Calculated properties

formula, symmetry, case, method, remark, result, lab value
La6In2N, Fm-3m, -, PET-OMat-S (machine-learned potential), -, modulus of rigidity (Hill average) 19.24 GPa; VRH-averaged elastic modulus E 49.66 GPa; elastic stiffness c11 58.39 GPa; elastic stiffness c12 30.02 GPa; elastic stiffness c44 23.60 GPa; isotropic Poisson ratio (VRH) 0.290, -
Lu2SbBi, R-3m, -, PBEsol, -, Debye temperature from elastic constants 209.2 K, -
C₄H₄Cl₂HgN₂, "C2/c, monoclinic", -, GLLB-SC, -, electron band mass 3.19 mₑ, -
Zr₄RuRh, "P4/mmm, tetragonal", -, HSE06, doubtful: it includes the strain energy of another functional's geometry, formation energy -0.61 eV/atom, -
L12 CrPt₃, "Pm3̄m, cubic", -, rev-vdW-DF2, -, Debye temperature from elastic constants 327.5 K, -
delafossite PdCoO2, R-3m, -, rev-vdW-DF2, -, V/N 10.4 Å³ per atom, -
Pd₂NiIn₄, "R3̄m, rhombohedral", -, SevenNet-l3i5 (machine-learned potential), without LO-TO splitting, ω_max(Γ) 201 cm⁻¹, -
TaSn2SSe5, P3m1, "-2.25% biaxial strain in the (0001) plane, other dimensions held", TASK, -, calculated band gap Eg 0.00 eV, -
MgHf₂Ni₉, "P4/mmm, tetragonal", -, r2SCAN, -, unit-cell edge length a 3.668 Å; cell length c 10.92 Å; D_calc 10.28 g/cc; nearest-neighbor distance averaged over all atoms 2.568 Å; minimum first-shell coordination distance d_min of Ni 2.545 Å; largest Ni–ligand distance in the first coordination shell 2.624 Å, -
Sc2S3, R-3m, -, r²SCAN+D3(BJ), -, V/N 22.3 Å³ per atom, -
BaTa₂Sb₂O₁₁, "Cm, monoclinic", -, r2SCAN, -, V/N 16.6 Å³ per atom, -
KNbO₃, "Pm3̄m, cubic", "uniaxial ε_[001] = +1%, ε⊥ = 0", HSE06, doubtful: two programs disagree under PBEsol, k (193 nm) 1.252, -
Ti₅Ir, "Cmmm, orthorhombic", -, PBEsol, -, formation energy -0.35 eV/atom, -
RuCuP, "F4̄3m, cubic", in the unit cell of RuPtP, HSE06, -, calculated band gap Eg 0.00 eV, -
SnPTe3, P21/m, -, PET-MAD-S 1.6 (machine-learned potential), -, V/N 31.0 Å³ per atom, -
Mg₂AuInS₄, "I4̄2m, tetragonal", (001) in-plane biaxial strain of +3%, HSE06, -, electron band mass 0.21 mₑ, -
Lu2S3, Pnma, -, HSE06+D3(BJ), -, calculated min. direct gap 1.462 eV, -
LiRhSe₂, "P3̄m1, trigonal", -, PBEsol, doubtful, electron band mass 0.25 mₑ, -
Sb2AlNAs2, P-3m1, -, r2SCAN, -, V/N 19.0 Å³ per atom, -
Hf₂GaC, "R3m, rhombohedral", 4 GPa, r2SCAN, "doubtful: the average over energy may be far from the value at the Fermi level itself, and can even change the other way", density of electronic states g(E) within roughly 0.2 eV on either side of the Fermi level 0.243 states/eV per atom, -
AgTeS₂, "Pmn2₁, orthorhombic", (010) in-plane biaxial strain of -1%, HSE06, -, V/N 24.6 Å³ per atom, -
ordered MgS₀.₂₅Te₀.₇₅, "R3m, rhombohedral", -, PBEsol, -, harmonic average of the effective mass of holes over crystal directions 0.456 mₑ; modulus of rigidity (Hill average) 12.49 GPa; VRH-averaged elastic modulus E 33.89 GPa; elastic stiffness c11 59.19 GPa; elastic stiffness c12 29.89 GPa, -
Zr₂AuIn₃, "R3̄m, rhombohedral", -, vdW-DF-cx, -, calculated band gap Eg 0.00 eV, -
ε-Fe, -, up-up-down magnetic order, WC, -, magnetic moment per atom 0.00 Bohr magnetons per atom, Fe (bcc ferrite (α)): saturation moment per atom = 2.22 μB
Fe4STe3, P4mm, +4.5% biaxial strain in the (001) plane, HSE06, -, magnetic moment per atom 1.06 Bohr magnetons per atom, -
SnPtS₄, "C2/m, monoclinic", -, SCAN+rVV10, -, calculated band gap Eg 1.50 eV, -
ordered GaAs₀.₁₂₅P₀.₃₇₅Sb₀.₅, "C2, monoclinic", -, PET-OMAD-S (machine-learned potential), -, V/N 24.2 Å³ per atom, -
Fe₄CoBi₄, "I4/m, tetragonal", -, PBEsol, -, formation energy 0.20 eV/atom, -
ScGeBiTe₄, -, "freestanding sheet, biaxial strain ε∥ = +0.5%", PBEsol, -, calculated band gap Eg 0.88 eV, -
ZnTe, F-43m, +1.2% shear strain between [110] and [001], PBEsol, -, calculated band gap Eg 1.22 eV, unstrained ZnTe (F-43m): band gap = 2.39 eV (2 K)
Heusler Co₂FeSi, -, -, HSE06, -, magnetic moment per atom 1.50 Bohr magnetons per atom, "saturation moment per atom = 1.5 μB (Heusler L2_1, low temperature magnetometry)"
Ca₃Fe₂O₅F₂, "I4/mmm, tetragonal", -, r2SCAN, -, D_calc 3.908 g/cc; nearest-neighbor distance averaged over all atoms 2.104 Å; unit-cell edge length a 3.824 Å; cell length c 20.34 Å; avg. NN distance at the F site (14 neighbors) 2.853 Å, -